MgCdZn2Te4 [No. 121] by r²SCAN+rVV10 -> calculated energy gap 1.82 eV
Lu6WO12 [No. 148] by HSE06 hybrid DFT -> calculated energy gap 4.32 eV
manganosite (manganous oxide) by HSE06 hybrid DFT -> calculated energy gap 3.00 eV; vs experiment: band gap = 3.6 eV (manganosite)
Bi2SiO5 [Cmc21] by PBE0 -> calculated energy gap 4.77 eV
SiS2 [Fd-3m] by HSE06 hybrid DFT -> calculated energy gap 1.88 eV
LiSiB [F-43m] by DD-RSH-CAM -> calculated energy gap 0.61 eV
BaBi2O6 [No. 162] by G0W0 with spin-orbit coupling -> calculated energy gap 3.37 eV; vs experiment: band gap = 1.93 eV (PbSb2O6 type)
Ca3UN4 [No. 139] by r2SCAN meta-GGA -> calculated energy gap 1.60 eV
TmCuTe2 [No. 156] by HSE06 hybrid DFT (remark: 4f levels left out) -> calculated energy gap 1.24 eV
InSb2Se4 [No. 166] by r²SCAN+rVV10 -> calculated energy gap 0.00 eV
Sm3WO6Cl3 [No. 176] by PBE0 (remark: 4f levels left out) -> calculated energy gap 5.17 eV
ScTi2N [No. 65] by r²SCAN+rVV10 -> calculated energy gap 0.00 eV
ScHBr2 [No. 194] by HSE06+D3 -> calculated energy gap 3.50 eV
tetragonal zircon BiVO4 [I41/amd] by DD-r²SCANH with spin-orbit coupling -> calculated energy gap 3.88 eV
LiGd2RuO6 [No. 14] by HSE06 hybrid DFT -> calculated energy gap 2.57 eV
Mo3N2 [C2/m] by r2SCAN meta-GGA -> calculated energy gap 0.00 eV
Mn5VO8 [No. 12] by r²SCAN+U -> calculated energy gap 1.32 eV
Ag4HgGe2S7 [No. 9] by HSE06 hybrid DFT -> calculated energy gap 1.66 eV
hexagonal InGaO3 [P63/mmc] by HSE06 hybrid DFT -> calculated energy gap 3.32 eV; vs experiment: InGaO3 (β-Ga2O3 type, C2/m): band gap = 3.3 eV (approximate)
gadolinium hafnate (Gd2Hf2O7) [No. 227] by HSE06 hybrid DFT -> calculated energy gap 5.00 eV
sodium carbodiimide (Na2CN2) [No. 12] by HSE06 hybrid DFT -> calculated energy gap 4.52 eV
ZnGa2GeN4 [Pmn21] by G0W0 with spin-orbit coupling -> calculated energy gap 3.48 eV; vs experiment: ZnGa2GeN4 (alloy, P63mc): band gap = 3.02 eV
Ca2LaTaO6 [No. 7] by HSE06 hybrid DFT -> calculated energy gap 5.76 eV
B1 beryllium telluride by r2SCAN meta-GGA -> calculated energy gap 0.00 eV; vs experiment: BeTe (zincblende, F-43m): band gap = 2.7 eV
SiTeS [No. 14] by HSE06 hybrid DFT -> calculated energy gap 2.93 eV
Zn2TiON2 [No. 36] by TASK -> calculated energy gap 2.70 eV
CaCd2P2 [P-3m1] by r2SCAN meta-GGA -> calculated energy gap 1.34 eV; vs experiment: band gap = 1.58 eV (powder, photoluminescence)
Tl4SiS4 [Cc] by r²SCAN+rVV10 -> calculated energy gap 2.11 eV; vs experiment: Tl4SiS4 (phase not stated): band gap = 2.2 eV
strontium magnesium tetrafluoride (SrMgF4) [No. 36] by DD-r²SCANH with spin-orbit coupling -> calculated energy gap 12.78 eV
ordered Cd0.8Zn0.2S [No. 160] by HSE06 hybrid DFT -> calculated energy gap 2.19 eV
SrIn2P2 [No. 194] by r2SCAN meta-GGA -> calculated energy gap 0.73 eV
LiPd2Sn [No. 225] by r2SCAN meta-GGA -> calculated energy gap 0.00 eV